Relaxed structures from a DFT study of Nb on Pb's site in Pb2ZrTiO6 (R3m)

They can include metastable forms and reference structures, such as a clean host or a free molecule. Learned potentials proposed many of the starting structures, and made any amorphous part.

A periodic cell (NbO36Pb11Ti6Zr6, charge +3), relaxed in r2SCAN with forces of up to 0.15 eV/Å left:
60
Lattice="5.7339 -6.621 -4.7477 -2.867 8.2762 -4.7477 5.7339 6.621 4.7477" pbc="T T T"
O 3.037 0.179 -7.608
O 4.367 2.288 -7.565
Ti 2.95 1.59 -6.07
O 2.8 3.339 -5.437
O 5.779 -1.648 -5.276
O 4.116 5.915 -5.346
O 6.913 5.707 -5.109
O 4.205 0.897 -5.022
O 1.1 5.795 -5.003
Pb 5.811 3.329 -4.845
Nb -2.218 8.068 -4.31
Zr 5.723 -0.014 -3.857
Zr 2.878 4.917 -3.944
Zr 8.596 4.913 -3.927
O 7.627 8.914 -3.851
O 4.483 4.069 -2.964
O -1.194 4.267 -2.979
O 7.265 -0.945 -2.949
O 2.88 6.636 -2.796
O 4.453 8.88 -2.824
O 1.661 9.125 -2.823
Pb 6 -3.223 -2.664
O 5.934 1.71 -2.75
O 1.495 4.007 -2.723
O 7.258 4.055 -2.704
O 4.321 -0.915 -2.58
Pb 8.481 1.609 -2.585
Pb 0.252 6.333 -2.557
Pb 5.59 6.598 -2.507
Pb 2.644 1.718 -2.42
Ti 2.947 -1.696 -1.619
Ti 8.646 -1.654 -1.497
Ti -0.051 3.259 -1.45
Ti 5.71 3.291 -1.52
Ti 2.887 8.292 -1.518
O 8.347 0.065 -0.689
O 9.804 2.764 -0.664
O 4.211 2.538 -0.602
O 5.749 4.958 -0.575
O 7.124 7.505 -0.64
O 3.04 9.987 -0.564
O 4.261 7.356 -0.496
O 1.489 7.512 -0.483
O 3.861 12.943 -0.499
O 2.481 0.07 -0.441
O 1.192 2.329 -0.362
O 7.083 2.573 -0.328
Pb 8.398 4.855 -0.34
Pb 2.846 5.118 -0.167
Pb 5.927 -0.105 -0.15
Pb 5.741 9.915 -0.102
Zr 8.646 1.637 0.759
Zr 3.079 1.713 0.888
Zr 5.708 6.613 0.889
O 7.288 5.664 1.78
O 5.768 8.353 1.929
O 2.716 3.316 2.015
O 4.28 5.616 1.969
O 8.523 3.276 2.135
Pb 5.89 3.452 2.149

A periodic cell (NbO36Pb11Ti6Zr6, charge +1, atomic moments summing to 1.6 μB), relaxed in r2SCAN with forces of up to 0.19 eV/Å left:
60
Lattice="5.7339 -6.621 -4.7477 -2.867 8.2762 -4.7477 5.7339 6.621 4.7477" pbc="T T T"
O 1.878 2.425 -7.91
O 4.455 2.299 -7.511
Ti 2.866 1.644 -6.233
O 4.217 0.688 -5.256
O 2.953 3.298 -5.306
O 4.153 5.904 -5.337
O 5.835 -1.749 -5.237
O 6.948 5.653 -5.199
O 1.19 5.728 -5.113
Pb 5.667 3.374 -4.82
Nb -2.195 8.176 -4.463
Zr 5.688 0.022 -3.864
Zr 2.801 4.951 -3.891
Zr 8.567 4.969 -3.931
O 7.244 -0.814 -2.883
O 4.483 4.224 -2.937
O -1.214 4.257 -2.941
O 8.723 6.745 -2.908
O 4.412 8.954 -2.874
O 5.667 1.757 -2.835
O 7.21 4.001 -2.796
O 2.871 6.711 -2.82
O 1.687 9.223 -2.828
O 4.287 -0.98 -2.741
O 1.536 3.928 -2.662
Pb 5.916 -3.184 -2.55
Pb 2.737 1.697 -2.473
Pb 8.501 1.661 -2.499
Pb -0.067 6.462 -2.478
Pb 5.599 6.562 -2.492
Ti 8.662 -1.655 -1.516
Ti 2.899 -1.636 -1.511
Ti -0.029 3.232 -1.488
Ti 5.729 3.297 -1.505
Ti 2.849 8.248 -1.526
O 9.834 2.652 -0.663
O 8.524 0.021 -0.598
O 4.156 2.611 -0.612
O 5.786 4.967 -0.56
O 7.135 7.526 -0.623
O 3.132 9.998 -0.597
O 4.02 12.853 -0.558
O 2.767 0.007 -0.489
O 7.03 2.42 -0.472
O 4.273 7.389 -0.542
O 1.457 7.536 -0.511
O 1.126 2.063 -0.449
Pb 6.005 -0.021 -0.113
Pb 8.552 4.951 -0.095
Pb 2.798 5.059 -0.099
Pb 5.64 9.836 -0.102
Zr 8.791 1.592 0.846
Zr 3.016 1.686 0.888
Zr 5.703 6.584 0.881
O 7.327 5.839 1.816
O 5.649 8.391 1.832
O 2.658 3.41 1.881
O 4.247 5.662 1.944
O 8.463 3.33 1.979
Pb 5.984 3.199 2.162

A periodic cell (NbO36Pb11Ti6Zr6, charge +2, atomic moments summing to 0.8 μB), relaxed in r2SCAN with forces of up to 0.24 eV/Å left:
60
Lattice="5.7339 -6.621 -4.7477 -2.867 8.2762 -4.7477 5.7339 6.621 4.7477" pbc="T T T"
O 4.427 2.258 -7.551
Ti 2.931 1.581 -6.151
O 2.877 3.334 -5.421
O 5.856 -1.704 -5.256
O 4.143 5.909 -5.343
O 6.961 5.651 -5.212
O 4.18 0.792 -5.097
O 1.126 5.75 -5.036
Pb 5.796 3.351 -4.828
Nb -2.254 8.198 -4.404
Zr 5.696 -0.019 -3.854
Zr 2.864 4.907 -3.911
Zr 8.601 4.987 -3.904
O 7.635 9.033 -3.498
O -1.197 4.269 -2.956
O 7.294 -0.845 -2.921
O 4.495 4.123 -2.94
O 8.662 6.794 -2.872
O 5.841 1.724 -2.794
O 7.241 4.034 -2.777
O 2.837 6.661 -2.825
O 4.447 8.874 -2.833
O 1.677 9.181 -2.82
O 1.52 3.963 -2.7
Pb 5.954 -3.274 -2.6
O 4.33 -0.932 -2.605
Pb 2.66 1.626 -2.456
Pb 8.42 1.658 -2.545
Pb 0.185 6.388 -2.538
Pb 5.621 6.62 -2.497
Ti 2.939 -1.671 -1.563
Ti 8.636 -1.641 -1.512
Ti -0.057 3.229 -1.469
Ti 5.695 3.288 -1.516
Ti 2.882 8.304 -1.506
O 9.825 2.726 -0.658
O 8.464 0.028 -0.625
O 4.192 2.568 -0.606
O 5.809 4.952 -0.564
O 7.105 7.535 -0.646
O 3.09 9.992 -0.57
O 2.637 0.026 -0.487
O 4.256 7.344 -0.525
O 1.468 7.535 -0.506
O 3.942 12.946 -0.531
O 1.098 2.111 -0.381
O 7.098 2.5 -0.427
Pb 8.382 4.877 -0.256
Pb 5.957 -0.095 -0.107
Pb 2.801 5.096 -0.139
Pb 5.711 9.901 -0.097
Zr 8.686 1.641 0.808
Zr 3.054 1.685 0.883
Zr 5.693 6.612 0.878
O 7.322 5.778 1.77
O 2.668 3.357 1.917
O 5.722 8.383 1.869
O 4.294 5.61 1.962
O 8.483 3.318 2.074
Pb 5.854 3.428 2.234

A periodic cell (NbO36Pb11Ti6Zr6, charge +3), relaxed in r2SCAN with forces of up to 0.21 eV/Å left:
60
Lattice="5.7339 -6.621 -4.7477 -2.867 8.2762 -4.7477 5.7339 6.621 4.7477" pbc="T T T"
O 4.113 2.547 -7.658
Ti 2.848 1.644 -6.26
O 4.385 0.973 -5.371
O 2.678 3.344 -5.412
O 7.261 5.876 -5.354
O 1.561 5.965 -5.381
O 5.617 -1.724 -5.15
O 4.454 5.63 -5.146
Pb 2.967 -1.541 -4.872
Pb 5.643 3.288 -4.908
Pb 2.954 8.114 -4.77
Zr 5.805 0.034 -3.898
Zr 2.712 4.917 -3.927
Zr 8.561 4.981 -3.881
O 3.175 -3.086 -2.893
O 3.897 -0.088 -2.87
O 3.743 3.397 -2.877
O 6.847 4.25 -2.918
O 1.048 4.321 -2.937
O 5.671 1.792 -2.751
O 2.963 6.625 -2.818
O 8.682 6.702 -2.847
O 1.424 8.95 -2.769
O 7.147 8.919 -2.849
O 4.216 9.147 -2.833
O 7.063 -0.948 -2.679
Pb 5.678 -3.336 -2.523
Pb 8.843 1.522 -2.545
Pb -0.04 6.686 -2.53
Pb 5.686 6.781 -2.543
Nb 3.518 1.681 -2.026
Ti -0.074 3.368 -1.636
Ti 8.544 -1.667 -1.477
Ti 2.787 -1.641 -1.477
Ti 6.004 3.352 -1.495
Ti 2.872 8.303 -1.483
O 1.947 2.362 -1.034
O 2.919 0.036 -0.551
O 5.473 4.885 -0.553
O 4.333 7.509 -0.568
O 8.546 -0.019 -0.503
O 4.53 2.195 -0.516
O 10.285 2.288 -0.486
O 7.39 2.745 -0.538
O 7.224 7.34 -0.524
O 2.829 9.923 -0.506
O 1.506 7.404 -0.428
O 4.455 12.329 -0.438
Pb 5.69 9.839 -0.194
Pb 2.961 5.044 -0.12
Zr 2.838 1.622 0.946
Zr 8.639 1.71 0.878
Zr 5.793 6.605 0.862
O 2.982 3.427 1.844
O 4.104 5.887 1.847
O 5.64 8.407 1.8
O 7.099 5.552 1.979
O 4.155 10.634 2.12
Pb 5.627 3.36 2.262
Pb 5.65 6.636 4.627

A periodic cell (NbO36Pb11Ti6Zr6, charge +1, atomic moments summing to 1.6 μB), relaxed in r2SCAN with forces of up to 0.14 eV/Å left:
60
Lattice="5.7339 -6.621 -4.7477 -2.867 8.2762 -4.7477 5.7339 6.621 4.7477" pbc="T T T"
O 4.162 2.482 -7.613
Ti 2.844 1.654 -6.223
O 2.736 3.368 -5.376
O 5.504 -1.659 -5.275
O 4.336 0.983 -5.284
O 7.274 5.946 -5.345
O 1.536 5.997 -5.306
O 4.449 5.636 -5.165
Pb 2.926 -1.558 -4.854
Pb 5.613 3.313 -4.907
Pb 2.911 8.118 -4.758
Zr 5.869 -0.073 -3.959
Zr 8.503 4.987 -3.875
Zr 2.777 4.875 -3.85
O 4.072 -0.436 -2.908
O 6.846 4.249 -2.929
O 1.129 4.277 -2.862
O 1.448 8.872 -2.883
O 7.178 8.987 -2.869
O 3.115 -3.124 -2.843
O 7.128 -1.045 -2.752
O 5.767 1.678 -2.81
O 4.015 3.556 -2.841
O 3.058 6.619 -2.813
O 8.669 6.696 -2.795
O 4.195 9.135 -2.832
Pb 5.671 -3.351 -2.458
Pb 8.821 1.663 -2.494
Pb -0.127 6.604 -2.529
Pb 5.668 6.77 -2.48
Nb 3.78 1.507 -2.174
Ti 2.812 -1.646 -1.513
Ti 8.558 -1.643 -1.476
Ti 0.074 3.27 -1.498
Ti 5.814 3.34 -1.522
Ti 2.852 8.304 -1.504
O 2.881 0.19 -0.744
O 5.506 5.019 -0.595
O 2.743 9.971 -0.593
O 8.526 -0.014 -0.506
O 10.095 2.361 -0.542
O 1.477 2.633 -0.521
O 7.226 2.665 -0.522
O 1.504 7.374 -0.52
O 7.212 7.386 -0.508
O 4.332 7.609 -0.518
O 4.347 2.458 -0.437
O 4.443 12.439 -0.43
Pb 11.347 0.033 -0.055
Pb 3.044 4.927 -0.099
Pb 5.573 9.912 -0.043
Zr 2.83 1.634 0.888
Zr 8.573 1.72 0.872
Zr 5.787 6.63 0.89
O 3.05 3.363 1.946
O 7.132 5.556 1.917
O 4.137 5.858 1.866
O 5.695 8.392 1.907
O 4.171 10.591 1.894
Pb 5.583 3.35 2.244

A periodic cell (NbO36Pb11Ti6Zr6, charge -1), relaxed in r2SCAN with forces of up to 0.45 eV/Å left:
60
Lattice="5.7339 -6.621 -4.7477 -2.867 8.2762 -4.7477 5.7339 6.621 4.7477" pbc="T T T"
O 4.214 2.43 -7.579
Ti 2.867 1.62 -6.231
O 2.752 3.363 -5.362
O 7.346 5.993 -5.353
O 5.513 -1.661 -5.29
O 4.31 0.891 -5.33
O 1.554 6.024 -5.29
Pb 5.743 3.279 -4.963
O 4.565 5.647 -5.021
Pb 2.984 -1.671 -4.857
Zr 5.881 -0.095 -3.948
Zr 2.86 4.905 -3.862
Zr 8.543 4.959 -3.902
O 5.862 1.756 -3.037
O 6.868 4.285 -2.964
O 1.483 8.827 -2.98
O 3.14 -3.136 -2.866
O 4.104 -0.479 -2.915
O 1.177 4.241 -2.871
O 7.272 9.126 -2.888
O 4.006 3.558 -2.789
O 8.574 6.713 -2.838
O 4.237 9.144 -2.715
Pb 5.588 -3.535 -2.562
O 7.114 -0.982 -2.635
O 3.127 6.472 -2.558
Pb 5.754 6.572 -2.552
Pb 8.878 1.61 -2.527
Pb -0.002 6.681 -2.526
Nb 3.995 1.48 -2.076
Ti 5.748 3.201 -1.574
Ti 8.573 -1.721 -1.514
Ti 2.835 -1.648 -1.529
Ti 0.076 3.275 -1.499
Ti 2.918 8.258 -1.529
O 2.852 0.206 -0.769
O 5.483 5.101 -0.662
O 10.048 2.46 -0.553
O 1.438 7.373 -0.602
O 2.633 9.979 -0.616
O 8.686 0.005 -0.512
O 7.183 2.579 -0.478
O 7.164 7.45 -0.528
O 4.465 12.421 -0.455
O 1.39 2.634 -0.414
O 4.255 7.677 -0.364
Pb 5.77 -0.091 -0.258
O 4.216 2.683 -0.338
Pb 3.115 4.944 -0.328
Pb 11.313 -0.022 -0.088
Pb 5.678 9.855 -0.029
Zr 8.532 1.645 0.843
Zr 2.833 1.637 0.874
Zr 5.798 6.591 0.872
O 4.157 5.782 1.834
O 7.143 5.522 1.898
O 5.707 8.346 1.949
O 4.2 10.564 1.867
O 3.005 3.288 2.119
Pb 5.573 3.313 2.219

A periodic cell (NbO36Pb11Ti6Zr6, atomic moments summing to 0.7 μB), relaxed in r2SCAN with forces of up to 0.20 eV/Å left:
60
Lattice="5.7339 -6.621 -4.7477 -2.867 8.2762 -4.7477 5.7339 6.621 4.7477" pbc="T T T"
O 4.202 2.418 -7.601
Ti 2.879 1.623 -6.23
O 2.755 3.365 -5.384
O 5.512 -1.677 -5.282
O 4.326 0.924 -5.297
O 1.551 6 -5.284
O 7.322 5.981 -5.344
O 4.503 5.678 -5.066
Pb 5.749 3.304 -4.977
Pb 2.983 -1.652 -4.866
Pb 2.906 8.06 -4.779
Zr 5.884 -0.101 -3.946
Zr 2.823 4.846 -3.87
Zr 8.544 4.975 -3.898
O 6.845 4.293 -2.981
O 3.137 -3.129 -2.861
O 4.128 -0.471 -2.892
O 5.893 1.708 -2.939
O 1.157 4.234 -2.876
O 1.445 8.814 -2.944
O 7.247 9.102 -2.887
O 3.995 3.53 -2.811
O 3.066 6.569 -2.758
O 8.572 6.706 -2.814
O 4.189 9.131 -2.8
O 7.164 -1.026 -2.716
Pb 5.595 -3.491 -2.546
Pb 8.845 1.626 -2.506
Pb 5.768 6.617 -2.52
Pb -0.003 6.672 -2.526
Nb 3.952 1.532 -2.105
Ti 5.785 3.243 -1.568
Ti 8.553 -1.702 -1.497
Ti 2.84 -1.633 -1.525
Ti 0.073 3.27 -1.495
Ti 2.89 8.28 -1.516
O 2.915 0.196 -0.75
O 5.505 5.088 -0.662
O 1.464 7.34 -0.604
O 2.65 9.967 -0.61
O 8.616 0.001 -0.516
O 10.07 2.421 -0.549
O 1.431 2.633 -0.454
O 7.221 2.621 -0.511
O 7.176 7.446 -0.527
O 4.456 12.441 -0.451
O 4.268 7.626 -0.442
O 4.296 2.602 -0.329
Pb 3.124 4.957 -0.215
Pb 11.317 -0.009 -0.077
Pb 5.645 9.866 -0.029
Zr 8.543 1.668 0.845
Zr 2.825 1.641 0.869
Zr 5.818 6.604 0.868
O 4.18 5.761 1.822
O 7.162 5.549 1.902
O 5.696 8.356 1.921
O 4.183 10.564 1.876
O 3.019 3.277 2.109
Pb 5.577 3.37 2.221

A periodic cell (NbO36Pb11Ti6Zr6, charge +2, atomic moments summing to 0.8 μB), relaxed in r2SCAN with forces of up to 0.20 eV/Å left:
60
Lattice="5.7339 -6.621 -4.7477 -2.867 8.2762 -4.7477 5.7339 6.621 4.7477" pbc="T T T"
O 4.157 2.508 -7.663
Ti 2.839 1.65 -6.251
O 2.756 3.356 -5.407
O 7.258 5.894 -5.357
O 4.359 0.951 -5.342
O 1.534 5.971 -5.341
O 5.607 -1.716 -5.185
O 4.454 5.628 -5.151
Pb 3.001 -1.559 -4.885
Pb 5.591 3.318 -4.913
Pb 2.926 8.154 -4.761
Zr 5.836 -0.017 -3.921
Zr 2.751 4.896 -3.882
Zr 8.525 4.968 -3.864
O 3.158 -3.11 -2.879
O 3.974 -0.318 -2.905
O 6.828 4.194 -2.936
O 1.067 4.313 -2.916
O 1.437 8.897 -2.86
O 7.178 8.95 -2.853
O 3.82 3.455 -2.832
O 3.016 6.615 -2.815
O 8.669 6.692 -2.832
O 4.22 9.128 -2.848
O 7.1 -0.972 -2.704
O 5.624 1.724 -2.741
Pb 5.696 -3.333 -2.481
Pb 8.896 1.639 -2.514
Pb -0.08 6.657 -2.526
Pb 5.655 6.795 -2.524
Nb 3.591 1.56 -2.133
Ti 2.811 -1.655 -1.519
Ti 8.557 -1.639 -1.474
Ti 0.136 3.269 -1.529
Ti 5.923 3.347 -1.478
Ti 2.856 8.309 -1.496
O 1.729 2.536 -0.834
O 2.876 0.124 -0.694
O 5.498 4.941 -0.579
O 2.79 9.946 -0.571
O 8.55 -0.02 -0.487
O 4.455 2.323 -0.507
O 10.22 2.321 -0.516
O 7.325 2.713 -0.532
O 1.495 7.407 -0.471
O 7.233 7.359 -0.515
O 4.324 7.547 -0.545
O 4.433 12.374 -0.461
Pb 11.381 0.002 -0.09
Pb 2.998 5.008 -0.102
Pb 5.58 9.926 -0.076
Zr 2.845 1.655 0.89
Zr 8.632 1.707 0.877
Zr 5.805 6.619 0.866
O 2.986 3.4 1.887
O 7.107 5.537 1.933
O 4.138 5.861 1.861
O 5.685 8.388 1.859
O 4.163 10.587 1.957
Pb 5.624 3.392 2.263

A periodic cell (NbO36Pb11Ti6Zr6, charge +3), relaxed in r2SCAN:
60
Lattice="5.7339 -6.621 -4.7477 -2.867 8.2762 -4.7477 5.7339 6.621 4.7477" pbc="T T T"
O 4.095 2.61 -7.686
Ti 2.953 1.617 -6.258
O 4.515 0.947 -5.491
O 2.771 3.28 -5.254
O 4.349 5.716 -5.271
O 7.164 5.828 -5.271
O 1.5 5.909 -5.31
O 5.77 -1.759 -5.155
Pb 0.291 3.169 -4.871
Pb 5.852 3.392 -4.861
Pb 8.444 8.271 -4.745
Zr 5.702 0.139 -3.923
Zr 8.681 4.904 -3.879
Zr 2.953 4.912 -3.806
O 0.541 1.632 -2.968
O 3.037 -3.044 -2.934
O 3.857 0.345 -2.936
O 6.113 1.864 -2.917
O 8.709 6.704 -2.899
O 2.958 6.751 -2.871
O 7.09 -0.874 -2.807
O 1.294 4.261 -2.844
O 7.137 8.946 -2.802
O 1.408 8.963 -2.785
O 4.136 9.275 -2.841
O 4.398 4.024 -2.733
O 7.131 4.318 -2.748
Pb 5.944 6.621 -2.6
Pb 0.182 6.693 -2.556
Pb 5.883 -3.377 -2.453
Pb 8.525 1.611 -2.5
Nb 2.254 0.944 -2.184
Ti 8.608 -1.65 -1.473
Ti 5.678 3.227 -1.533
Ti -0.006 3.388 -1.515
Ti 2.922 8.255 -1.519
Ti 2.841 -1.913 -1.445
O 1.753 2.356 -0.852
O 2.705 -0.046 -0.562
O 7.38 2.6 -0.6
O 7.315 7.295 -0.575
O 4.416 12.148 -0.552
O 8.508 -0.021 -0.47
O 10.3 2.308 -0.488
O 1.542 7.291 -0.54
O 4.379 7.541 -0.534
O 2.679 9.886 -0.521
O 4.55 2.319 -0.409
O 5.867 4.867 -0.414
Pb 8.378 4.878 -0.449
Pb 5.841 -0.045 -0.088
Pb 2.665 5.019 -0.066
Zr 5.599 6.501 0.748
Zr 2.9 1.674 0.879
Zr 8.634 1.715 0.856
O 2.837 3.415 1.879
O 4.131 5.825 1.91
O 4.345 10.523 2.014
O 7.188 5.864 2.096
Pb 5.648 3.128 2.212

A periodic cell (NbO36Pb11Ti6Zr6, charge +2, atomic moments summing to 0.7 μB), relaxed in r2SCAN with forces of up to 0.12 eV/Å left:
60
Lattice="5.7339 -6.621 -4.7477 -2.867 8.2762 -4.7477 5.7339 6.621 4.7477" pbc="T T T"
O 4.086 2.608 -7.635
Ti 2.886 1.632 -6.237
O 4.398 0.922 -5.381
O 2.721 3.301 -5.258
O 4.314 5.723 -5.286
O 1.469 5.903 -5.311
O 7.137 5.857 -5.271
O 5.721 -1.754 -5.163
Pb 0.215 3.248 -4.859
Pb 5.851 3.363 -4.842
Zr 8.695 4.928 -3.893
Zr 5.547 0.054 -3.844
Zr 2.918 4.933 -3.816
O 0.485 1.691 -2.969
O 5.95 1.834 -2.912
O 8.674 6.714 -2.885
O 2.926 6.769 -2.873
O 7.076 -0.845 -2.822
O 4.39 4.092 -2.754
O 1.269 4.299 -2.841
O 7.106 4.292 -2.804
O 1.384 8.981 -2.793
O 7.122 8.967 -2.803
O 4.111 9.28 -2.84
O 3.884 -0.274 -2.702
Pb 5.928 6.575 -2.611
Pb 5.872 -3.4 -2.452
Pb 8.427 1.575 -2.513
Pb 0.138 6.71 -2.509
Nb 2.226 1.015 -2.182
Ti 2.905 -1.8 -1.529
Ti 8.594 -1.657 -1.485
Ti 5.618 3.232 -1.538
Ti -0.039 3.366 -1.514
Ti 2.874 8.261 -1.516
O 1.629 2.389 -0.802
O 7.286 2.589 -0.601
O 7.249 7.308 -0.588
O 4.363 12.274 -0.604
O 2.656 -0.004 -0.502
O 8.447 -0.012 -0.492
O 4.421 2.31 -0.509
O 10.212 2.327 -0.534
O 1.487 7.324 -0.547
O 4.322 7.57 -0.521
O 2.674 9.932 -0.544
O 5.808 4.889 -0.441
Pb 8.322 4.854 -0.381
Pb 5.785 -0.039 -0.097
Pb 2.599 5.064 -0.062
Pb 11.385 -0.02 -0.023
Zr 8.611 1.674 0.844
Zr 5.577 6.532 0.753
Zr 2.881 1.685 0.885
O 8.687 3.536 1.812
O 2.783 3.445 1.87
O 4.093 5.862 1.912
O 7.146 5.895 2.015
O 4.346 10.537 1.957
Pb 5.753 3.181 2.265

A periodic cell (NbO36Pb11Ti6Zr6, charge +2, atomic moments summing to 0.8 μB), relaxed in r2SCAN with forces of up to 0.11 eV/Å left:
60
Lattice="5.7339 -6.621 -4.7477 -2.867 8.2762 -4.7477 5.7339 6.621 4.7477" pbc="T T T"
O 4.138 2.611 -7.676
Ti 2.853 1.673 -6.151
O 4.493 1.023 -5.384
O 2.838 3.39 -5.269
O 7.191 5.901 -5.275
O 1.51 5.974 -5.295
O 5.719 -1.715 -5.17
O 4.378 5.766 -5.23
O 1.739 0.834 -4.914
Pb 0.065 3.3 -4.824
Pb 5.774 3.397 -4.831
Pb 8.512 8.324 -4.712
Zr 8.633 5.012 -3.855
Zr 5.575 0.092 -3.821
Zr 2.86 4.955 -3.823
O 2.972 -3.047 -2.899
O 0.329 1.699 -2.872
O 7.107 4.221 -2.853
O 1.255 4.286 -2.851
O 3.063 6.791 -2.866
O 4.118 9.333 -2.857
O 7.064 -0.862 -2.788
O 3.829 -0.262 -2.828
O 5.917 1.842 -2.842
O 1.394 8.952 -2.818
O 4.417 4.188 -2.75
O 8.689 6.716 -2.734
O 7.147 9.004 -2.7
Pb 5.612 6.505 -2.64
Pb 8.454 1.727 -2.478
Pb 0.022 6.814 -2.478
Pb 5.914 -3.375 -2.447
Nb 2.172 1.024 -2.308
Ti 2.906 -1.759 -1.484
Ti 8.594 -1.601 -1.467
Ti 5.685 3.288 -1.511
Ti -0.038 3.383 -1.513
Ti 2.848 8.322 -1.503
O 1.683 2.417 -0.866
O 2.712 0.062 -0.6
O 7.336 2.656 -0.582
O 4.395 7.634 -0.566
O 2.734 9.969 -0.557
O 8.489 0.023 -0.459
O 10.255 2.343 -0.471
O 5.87 5.029 -0.528
O 1.537 7.358 -0.515
O 4.421 12.296 -0.518
O 4.524 2.449 -0.387
Pb 8.384 4.99 -0.26
Pb 5.807 0.021 -0.069
Pb 2.583 5.076 -0.052
Zr 2.899 1.721 0.833
Zr 5.538 6.574 0.774
Zr 8.636 1.714 0.898
O 2.787 3.444 1.884
O 4.063 5.86 1.883
O 4.323 10.527 1.954
O 7.073 5.859 2.052
Pb 5.739 3.261 2.29

A periodic cell (NbO36Pb11Ti6Zr6, charge +1, atomic moments summing to 1.6 μB), relaxed in r2SCAN with forces of up to 0.17 eV/Å left:
60
Lattice="5.7339 -6.621 -4.7477 -2.867 8.2762 -4.7477 5.7339 6.621 4.7477" pbc="T T T"
O 4.106 2.495 -7.667
Ti 2.852 1.626 -6.262
O 4.336 0.896 -5.38
O 2.711 3.316 -5.359
O 1.519 5.949 -5.358
O 7.232 5.878 -5.371
O 5.601 -1.759 -5.204
O 4.441 5.612 -5.152
Pb 2.934 -1.602 -4.886
Pb 5.718 3.316 -4.916
Pb 2.859 8.131 -4.784
Zr 5.803 -0.061 -3.927
Zr 2.812 4.864 -3.868
Zr 8.55 4.966 -3.889
O 6.839 4.224 -2.952
O 3.124 -3.132 -2.907
O 3.981 -0.393 -2.917
O 1.099 4.275 -2.926
O 8.57 6.698 -2.857
O 1.37 8.856 -2.854
O 7.132 8.981 -2.854
O 5.665 1.703 -2.82
O 2.965 6.623 -2.83
O 4.141 9.158 -2.846
O 7.075 -1.001 -2.703
O 3.973 3.616 -2.74
Pb 5.633 -3.386 -2.476
Pb 8.845 1.664 -2.517
Pb 0.013 6.666 -2.525
Pb 5.737 6.728 -2.514
Nb 3.611 1.545 -2.125
Ti 2.805 -1.659 -1.527
Ti 8.526 -1.663 -1.49
Ti 0.113 3.258 -1.537
Ti 5.793 3.318 -1.53
Ti 2.861 8.286 -1.516
O 1.689 2.522 -0.813
O 2.853 0.078 -0.673
O 7.274 2.674 -0.576
O 5.495 4.983 -0.604
O 2.686 9.919 -0.564
O 8.53 -0.039 -0.495
O 10.181 2.301 -0.543
O 1.464 7.339 -0.524
O 7.2 7.347 -0.539
O 4.292 7.553 -0.546
O 4.41 12.347 -0.491
O 4.453 2.344 -0.407
Pb 11.32 0.006 -0.085
Pb 2.997 4.99 -0.122
Pb 5.651 9.909 -0.082
Zr 8.559 1.687 0.849
Zr 2.813 1.64 0.871
Zr 5.775 6.607 0.861
O 5.674 8.384 1.837
O 2.956 3.378 1.895
O 7.09 5.523 1.91
O 4.12 5.839 1.853
O 4.16 10.582 1.951
Pb 5.599 3.373 2.237

A periodic cell (NbO36Pb11Ti6Zr6, atomic moments summing to 0.7 μB), relaxed in r2SCAN with forces of up to 0.14 eV/Å left:
60
Lattice="5.7339 -6.621 -4.7477 -2.867 8.2762 -4.7477 5.7339 6.621 4.7477" pbc="T T T"
O 4.243 2.265 -7.533
Ti 2.89 1.673 -6.29
O 2.656 3.293 -5.377
O 5.665 -1.674 -5.295
O 4.222 5.815 -5.285
O 4.141 0.757 -5.167
Pb 0.16 3.564 -5.165
O 1.265 5.809 -5.165
O 7.03 5.863 -5.128
Pb 2.943 -1.433 -5.044
Pb 5.927 3.231 -4.877
Zr 2.898 4.985 -3.977
Zr 5.678 0.025 -3.882
Zr 8.66 4.916 -3.92
O 1.305 4.053 -2.954
O 7.155 -0.993 -2.885
O 1.453 8.851 -2.886
O 7.162 8.867 -2.873
O 4.219 -1.037 -2.838
O 5.907 1.691 -2.791
O 4.01 3.701 -2.813
O 6.898 4.144 -2.839
O 4.164 8.966 -2.821
Pb 5.955 -3.131 -2.664
O 8.522 6.541 -2.722
O 0.567 1.551 -2.636
O 2.823 6.524 -2.648
Pb 6.019 6.603 -2.638
Pb 8.551 1.611 -2.535
Pb 0.201 6.682 -2.543
Nb 2.376 2.508 -2.015
Ti 2.88 -1.563 -1.572
Ti 8.678 -1.675 -1.528
Ti -0.021 3.342 -1.54
Ti 5.657 3.282 -1.513
Ti 2.93 8.275 -1.542
O 2.629 0.038 -0.659
O 8.334 -0.002 -0.573
O 9.955 2.336 -0.586
O 4.088 2.386 -0.645
O 7.131 7.292 -0.592
O 5.473 4.905 -0.543
O 1.328 7.44 -0.548
O 2.62 9.883 -0.539
O 4.204 12.399 -0.549
O 6.931 2.476 -0.377
O 4.17 7.492 -0.328
Pb 0.149 0.046 -0.196
Pb 5.896 0.061 -0.186
O 1.27 2.409 -0.225
Pb 2.943 5.241 -0.192
Zr 8.663 1.632 0.81
Zr 5.802 6.67 0.846
Zr 2.901 1.637 0.923
O 7.182 5.46 1.772
O 4.274 10.481 1.859
O 2.836 3.315 2.046
O 4.22 5.834 2.013
O 8.503 3.169 2.11
Pb 6.011 3.391 2.09
